Compound; Space group; Case; experimental value; Functional; Remark; Result
Ti2Cu3; I4/mmm; -; -; HSE06; doubtful: the k-mesh, or the interpolation on it, may be too coarse; largest spin moment on one atom 0.594 μB
Na2TlNbO4; I-42m; +2% biaxial strain in (110), no Poisson relaxation; -; PBEsol; -; mean electron effective mass 0.66 m_e
C10H8N2S; P-1; under 1.5 GPa pressure; -; r2SCAN+D3(BJ); without LO-TO splitting; highest zone-center phonon frequency 3240 cm-1
Mo3Pt2; P63/mmc; -; -; WC; -; density of states within about 0.2 eV of the Fermi level 1.289 states/eV per atom
PuRhGa; P-62m; -; -; HSE06; not the ground state; net magnetic moment 1.76 μB/atom
Ag2YGaGeO6; C2; under 6 GPa pressure; -; GLLB-SC; -; theoretical smallest direct gap 3.066 eV
Mo7Ni; Im-3m; -; -; r²SCAN; -; density of states within about 0.2 eV of the Fermi level 0.800 states/eV per atom
FeCo4Pt; P6/mmm; sheared by +4.5% between the [0001] and [11-20] axes; -; r2SCAN+rVV10; -; net magnetic moment 1.80 μB/atom
Ti3Nb2Ru3; Cmmm; +1.5% shear strain between [010] and [100]; -; v2-sregTM; -; density of states within about 0.2 eV of the Fermi level 0.732 states/eV per atom
chalcopyrite silver aluminum diselenide; I-42d; -1% (001) biaxial strain; unstrained AgAlSe2 (I-42d): volume = 23.83 Å³/atom (diffraction); r²SCAN; -; volume 24.4 Å³/atom
TiW8; I4/mmm; -; -; MACE-MPA-0 (machine-learned potential); -; formation energy -0.06 eV/atom
Co3RuNi4Si4; Cm; -; -; PBEsol; -; "spin polarisation near the Fermi level -7.23 %; largest spin moment on one atom 0.240 μB; energy relative to the Pm order 2.639 meV/atom"
Hg3BiI3; Pm; -; -; PBEsol; -; volume 38.8 Å³/atom
BaSr3SeTe3; Amm2; -1% biaxial strain in the (010) plane; -; r²SCAN; -; volume 36.9 Å³/atom
indium orthovanadate; I41/a; -; -; GLLB-SC; -; theoretical band gap 3.33 eV
Ta2CoAl3; R-3m; -; -; EAM (force field); doubtful: it relaxed to a cell whose proportions differ from the given one's by over 8%; "shear modulus (Hill average) 36.53 GPa; Young's modulus (Hill average) 99.96 GPa; elastic constant C11 169.3 GPa; elastic constant C12 99.46 GPa; elastic constant C13 100.8 GPa; elastic constant C33 201.1 GPa"
Zr2N2O; C2/m; +3% biaxial strain in (100), no Poisson relaxation; -; HSE06; -; theoretical smallest direct gap 3.077 eV
CSe2; P42/mnm; at 4 GPa; -; LDA; -; mean electron effective mass 0.56 m_e
antifluorite K2ReCl6; Fm-3m; +3% uniaxial strain along [001], other dimensions held; -; PBEsol; not the ground state; net magnetic moment 0.33 μB/atom
NaCl-type indium monoarsenide; -; under 2 GPa pressure; -; r²SCAN; -; "density of states within about 0.2 eV of the Fermi level 0.525 states/eV per atom; mean Fermi velocity 8.109 10⁵ m/s"
C2H6Cl5SeTa; Cmc21; -1% biaxial strain in the (001) plane; -; HSE06+D3; -; theoretical band gap 3.29 eV
KRb5Ag2Br4; C2/m; -; -; HSE06; -; "lattice constant a 8.639 Å; lattice constant b 15.11 Å; lattice constant c 8.637 Å; density 3.138 g/cm³; mean distance to the nearest neighbour 3.465 Å; β of the conventional cell 109.9 °"
Zr4C2TeSe; P-6m2; -; -; r²SCAN; -; volume 17.4 Å³/atom
HgPb3S3Se; R3m; -; -; PBEsol; doubtful; mean electron effective mass 0.22 m_e
Li5RuO4; C2/m; -; -; PBEsol; -; formation energy -1.67 eV/atom
CoAu5In2Bi2; P3m1; -; -; WC; doubtful; density of states within about 0.2 eV of the Fermi level 0.450 states/eV per atom
2H-carborundum; P63mc; -; volume = 10.34 Å³/atom (diffraction); TPSS; -; volume 10.4 Å³/atom
Cs6TeSO8F2; F-43m; -; -; PBEsol; -; mean electron effective mass 0.89 m_e
Pt5Sn2; P4/mmm; -; -; MACE-MPA-0 (machine-learned potential); -; "elastic constant C44 49.46 GPa; Poisson's ratio (Hill average) 0.367; longitudinal speed of sound in a polycrystal 3.709 km/s; transverse speed of sound in a polycrystal 1.698 km/s; elastic Debye temperature 217.3 K"
Fe3CoPdIr; P3m1; -; -; HSE06; -; "density of states within about 0.2 eV of the Fermi level 0.445 states/eV per atom; spin polarisation near the Fermi level -52.88 %; largest spin moment on one atom 3.389 μB"
MnFe5Pd2; Pmmm; -1% (001) biaxial strain; -; PBEsol; -; net magnetic moment 2.20 μB/atom
4H-zinc monoselenide; -; P63mc (form 2) before relaxation; ZnSe (F-43m): formation enthalpy = -163 kJ/mol (298 K); HSE06; doubtful: it includes the strain energy of another functional's geometry; formation energy -0.86 eV/atom